First-principles data

Calculations on tetragonal CsK2AsO4 (I-42m, No. 121) (uniaxial strain ε = -0.5% along [110]) with DFT-HSE06 yield a cell volume per atom of 20.6 Å³/atom.
Calculations on tetragonal Na2Bi2O2SSe (P4mm, No. 99) with r²SCAN+D3(BJ) yield a cell volume per atom of 18.8 Å³/atom.
Calculations on tetragonal CrPt6Cu (I4/mmm, No. 139) with DFT-r2SCAN yield a N(E) within ~0.4 eV of E_F of 0.985 states/eV per atom, a spin polarisation of the electronic states near the Fermi level of 11.52 % and a highest spin magnetic moment among all atomic sites of 2.943 μB.
Calculations on orthorhombic Hf2TiVO8 (Pmm2, No. 25) (uniaxial strain ε = -1.6% along [010]) with DFT-r2SCAN yield an a-axis length of 3.838 angstrom, a length of lattice vector b of 3.842 angstrom, a c-axis length of 10.11 angstrom, a calculated density of 6.505 g/cm^3, a ⟨d_NN⟩ of 1.967 angstrom and a shortest V–neighbor distance in the first coordination shell of 1.898 angstrom.
With DFT-PBEsol, we obtain for triclinic AgHg2ScSe2S2 (P1, No. 1) a formation energy from the elements of -0.61 eV per atom.
With r²SCAN+D3(BJ), we obtain for monoclinic In2Ga2SSe3 (Pm, No. 6) a calculated smallest valence-to-conduction band gap at the same k-point of 1.101 eV.
Calculations on TaAl2 (Fddd) with EAM (force field) yield a total energy with respect to the P6422 structure of -18.00 meV atom⁻¹.
Calculations on γ-Fe with SevenNet-l3i5 (machine-learned potential) yield a cell volume per atom of 10.7 Å³/atom. Experiment gives it a volume of 11.89 Å³/atom (diffraction).
Calculations on InBi2 (P6/mmm) (-0.8% uniaxial strain along [1-100]) with DFT (LDA) (remark: doubtful) yield a ⟨v_F⟩ of 10.18 10⁵ m/s.
With DFT-PBEsol, we obtain for Na2AlBSe4 (I-4) a calculated band gap of 2.54 eV.
With GLLB-SC, we obtain for monoclinic HgTl2PbBr4 (C2/m, No. 12) (ε_biax = -0.5% in the (100) plane) an electron effective mass of 0.38 m_0.
Calculations on tetragonal YPd2Sn2 (P4/nmm, No. 129) with DFT-r2SCAN yield a formation energy from the elements of -0.75 eV per atom.
Calculations on wurtzite GaP (P63mc) (at 2 GPa) with SCAN+rVV10 yield a cell volume per atom of 19.7 Å³/atom. As measured, GaP (F-43m) at ambient pressure has a volume of 20.24 Å³/atom (diffraction).
With DFT-r2SCAN, we obtain for monoclinic Ru2Pd8Ga (C2/m, No. 12) (remark: doubtful: it includes the strain energy of another functional's geometry) a formation energy from the elements of -0.06 eV per atom.
Calculations on triclinic CuInSnTeSe3 (P1, No. 1) (uniaxial strain ε = +2.4% along [010]) with DFT-r2SCAN yield a strain energy per atom of 1.355 meV atom⁻¹ and a uniaxial stress (+ tensile, − compressive) of 0.683 GPa.
Calculations on HfTaSi (P-62m) with DFT-PBEsol yield a calculated band gap of 0.00 eV.